Calculated properties

cuprous bromide (P3$_{1}$21, No. 152)
functional: rev-vdW-DF2
atomic volume: 22.2 Å³ per atom
experimental value: CuBr (F-43m): volume 23.09 Å³/atom (diffraction)